First-principles data

ScCuGa2 in Cmcm, orthorhombic, Pt atom occupying a Cu lattice site, 1 in every 8 substituted | PBEsol | substitution energy E_sub -1.61 eV
Sc2Zr2O7 in C2/m, (110) surface, 15.8 Å film | rigid-ion Morse (force field) (remark: doubtful: the cells may differ in a second way, such as a distortion that only some of them made, so their differences needn't come from the stated change) | surface energy 0.03 J m⁻²
MgCu2SiS4 in Pmn21, orthorhombic, Br atom occupying a S lattice site (site 2 of 3), 1 in every 16 substituted | r2SCAN | calculated largest eigenvalue gap in the neighborhood of the Fermi level 0.973 eV | calculated ε(lowest unoccupied) − ε(highest occupied) 0.973 eV; vs experiment: undoped MgCu2SiS4 (Pmn21): band gap = 3.2 eV (powder, UV/Vis/NIR diffuse reflectance)
Ga4Al2N3P3 in P2, monoclinic | r2SCAN+rVV10 | calculated ε(lowest unoccupied) − ε(highest occupied) 0.000 eV